Calculated properties

According to GGA-PBEsol, BaAu [P63/mmc] has a cell volume per atom of 33.3 Å³ per atom. Measurements on BaAu (Pnma) find a volume of 32.83 Å³/atom (diffraction).
At the HSE06+D3(BJ) level, InSbSeTe2 [C2/m] shows a cell volume per atom of 28.3 Å³ per atom.